* HfTi3O8 in P2, +1% biaxial strain in the (001) plane: PBEsol directionally averaged hole effective mass (harmonic mean) 1.813 m_e, E_strained − E_unstrained 2.010 meV atom⁻¹, average of the two in-plane principal stresses (tension taken as positive) 3.283 GPa
* N5NbTi4 in No. 166, -0.75% [11-20] uniaxial strain: PET-MAD-S 1.6 (machine-learned potential) E_strained − E_unstrained 0.586 meV atom⁻¹, uniaxial stress (+ tensile, − compressive) -2.471 GPa
* HfN in P-6m2: PBE DOS near EF (about ±0.2 eV) 0.799 states/eV per atom, average electron speed at the Fermi level 3.315 10⁵ m/s, energy relative to the rock-salt phase 388.8 meV atom⁻¹
* Ge3N8Si2Sn in No. 6, +1.6% [010] uniaxial strain: HSE06@PBE theoretical Eg (direct) 3.598 eV
* Hf5NbC6 in C2/m, +2% biaxial strain in the (001) plane, other dimensions held: PBEsol DOS near EF (about ±0.4 eV) 0.194 states/eV per atom
* K5CuSb2 in R-3m, -2.4% biaxial strain in the (0001) plane: LDA (remark: doubtful) directionally averaged hole effective mass (harmonic mean) 2.438 m_e
* Cu2Se in No. 224, 3 GPa: r²SCAN (remark: doubtful) directionally averaged hole effective mass (harmonic mean) 0.674 m_e [observed: Cu2Se (phase not stated) at ambient pressure: hole mass 0.5 m_e (300 K)]
* Mo4Ru in No. 139, 4.5 GPa: LDA DOS near EF (about ±0.2 eV) 0.874 states/eV per atom
* rock-salt OV in No. 225: PBEsol unit-cell parameter a 4.127 Å, crystallographic density Dx 6.323 g/cc, average nearest-neighbor distance ⟨dNN⟩ 2.064 Å [observed: a = 4.063 Å (rock salt, nominal composition, highly nonstoichiometric oxide), density 5.6 g/cm³]
* CoNi2Cu in R3m: PET-OMat-S (machine-learned potential) bulk elastic modulus 187 GPa
* Bi4Pt in No. 125, applied [110]–[001] shear of +5.4%: WC (remark: doubtful: it includes the strain energy of another functional's geometry) E_strained − E_unstrained 0.579 meV atom⁻¹
* rhombohedral BiFeO3 in R3c, +2.25% biaxial strain in the (0001) plane: PBEsol (remark: doubtful) conduction-band effective mass 4.08 m_e
* 2H-Se2W in No. 194, 3 GPa: PET-OMAD-S+D3(BJ) (machine-learned potential) (remark: without LO-TO splitting) maximum zone-center phonon frequency (no LO-TO splitting) 320 cm⁻¹ [observed: Se2W (P63/mmc) at ambient pressure: highest zone-centre phonon 310 cm⁻¹ (resonant Raman scattering)]
* trigonal BaSi2 in P-3m1: PET-OMat-S (machine-learned potential) VRH shear modulus G 29.67 GPa, VRH-averaged elastic modulus E 74.03 GPa, c11 93.87 GPa, c12 30.82 GPa, c13 35.63 GPa, c33 58.10 GPa
* GeSe2Sn, two-dimensional crystal: r²SCAN (remark: doubtful) VBM depth below vacuum 4.90 eV
* CrMo2N4Nb in No. 10, +1.5% [100] uniaxial strain: PBEsol DOS near EF (about ±0.2 eV) 0.522 states/eV per atom, degree of spin polarisation around EF -6.35 %, E_strained − E_unstrained 2.903 meV atom⁻¹, uniaxial stress (+ tensile, − compressive) 6.598 GPa
* Sc2SeTe2, two-dimensional crystal: optB88-vdW (remark: doubtful) VBM depth below vacuum 5.64 eV
* AlBN2 in No. 38, 1.5 GPa: rVV10 distance from N to its farthest first-shell neighbor 1.711 Å, volume strain εV -4.101 %
* Sb, sheet: r²SCAN theoretical Eg (direct) 2.009 eV
* HfO6PbSrTi in No. 47: PBEsol directionally averaged hole effective mass (harmonic mean) 0.486 m_e
* MoNbS2Se2 in No. 156: optB88-vdW atomic volume 20.8 Å^3/atom
* TiCo6Ge6 in P6/mmm, -3.6% biaxial strain in the (11-20) plane: CHGNet 0.3.0 (machine-learned potential) atomic volume 12.7 Å^3/atom
* tetragonal KNbO3: PET-MAD-S 1.6 (machine-learned potential) (remark: without LO-TO splitting) maximum zone-center phonon frequency (no LO-TO splitting) 604 cm⁻¹ [observed: KNbO3 (orthorhombic perovskite, Amm2): highest zone-centre phonon 600 cm⁻¹ (ceramic, 300 K, Raman)]
* Cu2FN in No. 115: PBEsol wavenumber of the lowest-lying optical phonon at the Brillouin zone centre (negative if imaginary) 72.64 cm⁻¹
* GeO8SiSn2 in No. 65: PBE conduction-band effective mass 0.21 m_e
* K2O3Pb in No. 63: PBEsol wavenumber of the lowest-lying optical phonon at the Brillouin zone centre (negative if imaginary) -102.6 cm⁻¹
* WS2, sheet, +3.2% uniaxial strain in its plane, at right angles to a shortest lattice vector, other dimensions held: GFN1-xTB (tight binding) theoretical electronic band gap 1.79 eV
* CoO4P in No. 152: PBE crystallographic density Dx 2.941 g/cc, average nearest-neighbor distance ⟨dNN⟩ 1.601 Å, unit-cell parameter a 5.159 Å, length of lattice vector c 11.31 Å, Co-site bond length averaged over the 4 nearest neighbours 1.862 Å
* SeTeTi, two-dimensional crystal, εxx = +2%, other strain components zero, x ∥ shortest lattice vector: PBE (remark: doubtful) work function φ 5.02 eV
* BiLuPt in No. 215: PBEsol (remark: doubtful) DOS near EF (about ±0.4 eV) 0.557 states/eV per atom
* AlGaN4Sc2 in No. 156: LAK conduction-band effective mass 0.32 m_e
* wurtzite MgS in P63mc, +0.8% biaxial strain in the (0001) plane: LDA theoretical Eg (direct) 3.095 eV